1. Na2MgHfO4 (space group #10): r²SCAN calculated direct band gap with SOC 4.58 eV
2. Tl2ReCl4F2 (space group #12): HSE06 calculated energy band gap 2.70 eV
3. Ca3La3YS8 (space group #166): r2SCAN+rVV10 rigidity modulus 37.7 GPa, modulus of elasticity 94.4 GPa, negative ratio of transverse to axial strain 0.25, density 3.86 g/cc, bulk modulus under hydrostatic loading 63.0 GPa, universal elastic anisotropy (AU) 0.77
4. Sr2Rh3 (space group #64): r²SCAN rigidity modulus 27.9 GPa, modulus of elasticity 74.8 GPa, negative ratio of transverse to axial strain 0.34, density 7.16 g/cc, bulk modulus under hydrostatic loading 75.4 GPa, universal elastic anisotropy (AU) 0.47
5. TlMoO2(PO4) (space group #70): r²SCAN DOS effective mass md* of the conduction band 4.1 m0, electron effective density of states (Nc) at room temperature 2.1e+20 cm⁻³, energy offset of the second conduction band from the first 0.03 eV, hole effective mass 5.3 m0, effective hole mass for density of states calculations 5.7 m0, effective density of states in the valence band at room temperature 3.4e+20 cm⁻³
6. La2CuAgAs2O2 (space group #115): r²SCAN CIE L* 58, a* coordinate in CIELAB color space -1, CIE 1976 b* coordinate -7, CIELAB chroma C* 7
7. GdIrCl6 (space group #5): r2SCAN+rVV10 CB effective mass mn* within the layers 5.3 m0, DOS effective mass md* of the conduction band 4.4 m0, electron effective density of states (Nc) at room temperature 2.3e+20 cm⁻³, E(next same-spin CB) − E(lowest CB) 0.09 eV, separation between the spin-up and spin-down conduction band minima 0.07 eV, hole effective mass 2.8 m0
8. Sc2Rh3In (space group #164): r²SCAN width of the photon-energy range with hyperbolic dispersion 0.00 eV, average interband ε₂ between 800 and 2500 nm 50
9. TlSbP2Se6 (space group P21): r2SCAN+rVV10 elastic tensor component C46 2.9 GPa
10. Dion–Jacobson RbLaNb2O7 (space group #74): r²SCAN per-atom electron population of the occupied Nb(4d) states 2.5, Nb 4d-band center vs. VBM (occupied states) -3.52 eV, per-atom electron population of the occupied O(2p) states 4.8, O 2p-band center vs. VBM (occupied states) -2.09 eV
11. Ca6CuAu3 (space group #11): r²SCAN enthalpy of formation -0.51 eV per atom
12. KTlSb2O4 (space group #5): r²SCAN DOS effective mass md* of the conduction band 0.75 m0, electron effective density of states (Nc) at room temperature 1.6e+19 cm⁻³, energy offset of the second conduction band from the first 0.66 eV, hole effective mass 2.4 m0, effective hole mass for density of states calculations 5.1 m0, effective density of states in the valence band at room temperature 2.9e+20 cm⁻³
13. La2Ni3IrGe4 (space group #115): r²SCAN compression modulus 128 GPa
14. C19H13Br2N3O2 (space group #15): r2SCAN+rVV10 enthalpy of formation -0.09 eV per atom
15. lanthanum yttrium sulfide (space group #62): r²SCAN calculated energy band gap 1.20 eV; vs experimental value: LaYS3 (P21/m): band gap = 2.0 eV (at an unstated temperature)
16. Sr2Ca2BiSbO (space group #107): r2SCAN+rVV10 mn* parallel to the (001) plane 0.16 m0, electron effective mass along [001] 1.0 m0
17. Ba2GeS4 (space group Ama2): r2SCAN with spin–orbit coupling ΔSO 0.11 eV, valence-band spin splitting 0.00 meV, VB spin-splitting coefficient α 0.15 eV Å, conduction-band spin splitting Δc 0.00 meV
18. SrMgSbI (space group #166): r2SCAN+rVV10 absolute value of the nuclear quadrupole coupling constant of magnesium 0.136 MHz, max. NQR freq. (Mg) 0.041 MHz, principal EFG component Vzz at the Sb site -0.61 ×10²¹ V/m², η of the EFG at Sb 0.00, absolute value of the nuclear quadrupole coupling constant of antimony 8.02 MHz, max. NQR freq. (Sb) 2.41 MHz
19. ordered CaMg0.8Zn0.2 (space group #123): r²SCAN real dielectric function ε1(633 nm) -6.6, imaginary part of the relative permittivity at 633 nm 10
20. BaCuS2 (space group #129): r²SCAN mean atomic volume 22.7 Å3/atom
21. NiPdGe2 (space group #11): r²SCAN unscreened intraband plasma energy 4.99 eV, minimum principal-axis bare plasma energy ħω_p,min 4.60 eV, ħω of the lowest plasmon 18.21 eV, opaque-surface solar absorptance α_sol 42 %, T_lum (film thickness 10 nm) 21 %, width of the photon-energy range with hyperbolic dispersion 0.00 eV
22. KMn(SO4)2 (space group C2/m): r2SCAN+U enthalpy of formation -1.84 eV per atom
23. corundum-type Mg4Ta2O9 (space group P-3c1): r²SCAN per-atom electron population of the occupied Ta(5d) states 2.3, Ta 5d-band center vs. VBM (occupied states) -3.38 eV, per-atom electron population of the occupied O(2p) states 5.2, O 2p-band center vs. VBM (occupied states) -1.93 eV
24. TiNbAs (space group #62): r²SCAN per-atom electron population of the occupied As(4p) states 3.7, EF-referenced center of mass of the occupied As 4p partial DOS -4.67 eV
25. CrTiO3 (space group #1): r2SCAN+U total magnetic moment per atom 0.00 μB/atom
26. Pa2H2SeS2 (space group #166): HSE06 magnitude of the largest Pa magnetic moment within atomic spheres 0.75 μB
27. ScPd8In2 (space group #12): r²SCAN ρ × λ (worst axis) 18.7 ×10⁻¹⁶ Ω m²
28. RbInNpCl6 (space group P42nm): r2SCAN+rVV10 shortest Np–Cl bond length 2.61 Å, shortest In–Cl bond length 3.08 Å, shortest Rb–Cl bond length 3.17 Å
29. La4GeTe3 (space group #139): r2SCAN+rVV10 (remark: metallic, and in good metals electrons carry most of the heat) B/G ratio 1.85, longitudinal sound velocity vL 4.04 km s⁻¹, S-wave velocity VS 2.26 km s⁻¹, mean sound velocity vm 2.52 km s⁻¹, T_Debye 233 K, lower limit of lattice thermal conductivity 0.46 W m-1 K-1
30. Hf2Fe3Co (space group #166): r²SCAN principal EFG component Vzz at the Co site -4.30 ×10²¹ V/m², η of the EFG at Co 0.00, absolute value of the nuclear quadrupole coupling constant of cobalt 43.7 MHz, max. NQR freq. (Co) 9.37 MHz
31. CsTlCrO4 (space group #11): r²SCAN energy spacing of the two uppermost valence bands 0.52 eV
32. Hg3SnTe2Cl6 (space group #12): r2SCAN+rVV10 calculated direct gap Eg^dir 2.40 eV, calculated energy gap including spin-orbit interaction 2.14 eV